DFT results

RbCoS2 in C2/c by r2SCAN+rVV10 → max. atomic moment 2.39 μB, magnetisation μ0M 0.12 T, energy of the lowest non-ferromagnetic order relative to the ferromagnetic state -97 meV per magnetic atom
Y3MgNi2Ag in Pmmn by DFT-r2SCAN (remark: the magnetic order is undecided) → max. atomic moment 0.26 μB, magnetisation μ0M 0.05 T, magnitude of the spin polarisation P at the Fermi energy 8 %, energy of the lowest non-ferromagnetic order relative to the ferromagnetic state 1 meV per magnetic atom
EuSi2S2 in P-3m1 by DFT-r2SCAN → max. atomic moment 6.74 μB, magnetisation μ0M 0.68 T, magnitude of the spin polarisation P at the Fermi energy 77 %, energy of the lowest non-ferromagnetic order relative to the ferromagnetic state 4.2 meV per magnetic atom
EuO in Fm3̄m by DFT-HSE06 → max. atomic moment 6.78 μB, magnetisation μ0M 2.43 T, energy of the lowest non-ferromagnetic order relative to the ferromagnetic state 13 meV per magnetic atom; vs measured: ordered moment 6.9 μB (rock salt, for Eu), saturation magnetisation 2.41 T (at low temperature)
AcCo₂Ge₂ in I4/mmm by DFT-r2SCAN → max. atomic moment 1.16 μB, magnetisation μ0M 0.00 T, magnitude of the spin polarisation P at the Fermi energy 0.0 %, energy of the lowest non-ferromagnetic order relative to the ferromagnetic state -16 meV per magnetic atom
NiPuSi₃ in I4mm by DFT-r2SCAN → max. atomic moment 4.92 μB, magnetisation μ0M 0.78 T
CsGdO2 in R3m by DFT-r2SCAN → max. atomic moment 6.87 μB, magnetisation μ0M 0.00 T, energy of the lowest non-ferromagnetic order relative to the ferromagnetic state -4 meV per magnetic atom
perovskite FeO₃Sr by r2SCAN+U → max. atomic moment 3.50 μB, magnetisation μ0M 0.82 T, magnitude of the spin polarisation P at the Fermi energy 97 %, energy of the lowest non-ferromagnetic order relative to the ferromagnetic state 28 meV per magnetic atom; vs measured: ordered moment 2.96 μB (for Fe, at 2 K, by neutron diffraction, on a single crystal), saturation moment per atom 0.7 μB (in a saturating field, 4 K, pulsed-field magnetization along [111])
Chevrel-phase Mo₆S₈Tl by DFT-r2SCAN (remark: the magnetic order is undecided) → max. atomic moment 0.10 μB, magnetisation μ0M 0.05 T, magnitude of the spin polarisation P at the Fermi energy 20 %, energy of the lowest non-ferromagnetic order relative to the ferromagnetic state 0.0 meV per magnetic atom
AcAl₂ in P4/nmm by DFT-r2SCAN → max. atomic moment 0.21 μB, magnetisation μ0M 0.11 T, magnitude of the spin polarisation P at the Fermi energy 2 %
Al₃SiU in Cmmm by DFT-r2SCAN → max. atomic moment 2.00 μB, energy of the lowest non-ferromagnetic order relative to the ferromagnetic state -86 meV per magnetic atom
DySbZr in I4/mmm by r2SCAN+rVV10 (remark: 4f moments left out; the magnetic order is undecided) → max. atomic moment 0.04 μB, magnetisation μ0M 0.02 T, magnitude of the spin polarisation P at the Fermi energy 6 %, energy of the lowest non-ferromagnetic order relative to the ferromagnetic state 0.0 meV per magnetic atom; vs measured: ordered moment 4.6 μB (powder, for Dy, 2 K, neutron diffraction)